Calculated properties

## Ag₃In (P3̄m1)
PET-MAD-S 1.6 (machine-learned potential) results
V/N: 18.9 Å³/atom
observed: Ag3In (Pm-3m): volume = 17.79 Å³/atom (diffraction)

## CsCl-type CoGa, +1.6% axial strain along [111] at fixed cross-section
PET-MAD-S 1.6 (machine-learned potential) results
E(ε) − E(0): 2.706 meV/atom
uniaxial stress σ (positive in tension): 4.608 GPa

## GaIn3N4 (P3m1)
HSE06 results
calculated lowest direct bandgap: 0.873 eV

## ZrSnC₂ (P4̄m2)
PBEsol results
formation energy: 0.37 eV per atom

## Mg₂CaHgO₄ (R3m), at a pressure of 20 GPa
PBE+D3(BJ) results
conduction-band effective mass: 0.44 m_e

## ordered AlP₀.₇₅As₀.₂₅ (Amm2), uniaxial [010] strain of +1.2%
HSE06 results
calculated lowest direct bandgap: 2.123 eV

## BeAu₄O₆ (R3̄m)
optB88-vdW results
remark: doubtful: the gap is so narrow that the bands may be inverted
hole effective mass m_h* harmonically averaged over directions: 1.255 m_e

## Zr₃Ag₄Ge₂ (P6̄2m)
PBE results
V/N: 18.9 Å³/atom

## Cd6STe5 (Cm)
PBE results
density: 5.405 g/cm³
nearest-neighbor distance averaged over all atoms: 2.766 Å
a-axis lattice constant: 17.03 Å
b: 4.598 Å
c-axis lattice parameter: 10.96 Å
β (conventional cell): 105.6 °

## KLaTi₂O₆ (Amm2), at a pressure of 2 GPa
MACE-MPA-0 (machine-learned potential) results
V/N: 12.1 Å³/atom

## RhCu (Pm3̄m), at a pressure of 12 GPa
PBEsol results
calculated E_g: 0.00 eV

## K₅LiSe₃ (P6̄2m)
PBE+D3(BJ) results
remark: doubtful: it includes the strain energy of another functional's geometry
formation energy: -1.02 eV per atom

## Ga3Al2N5 (R3m), +1.5% biaxial strain in the (0001) plane, other dimensions held
HSE06 results
calculated lowest direct bandgap: 3.462 eV
observed: Al0.4Ga0.6N (alloy, wurtzite, P63mc): band gap = 4.22 eV (film, 295 K, optical transmission)

## Fe2PtCo (I4/mmm)
PBEsol results
V/N: 12.1 Å³/atom

## SrCaCd4Bi4 (P2/m), +1.5% biaxial strain in the (001) plane
PBEsol results
calculated E_g: 0.00 eV

## SrCd₂Sb₂ (P3̄m1)
PBEsol results
density of states at the Fermi level: 0.018 states/eV per atom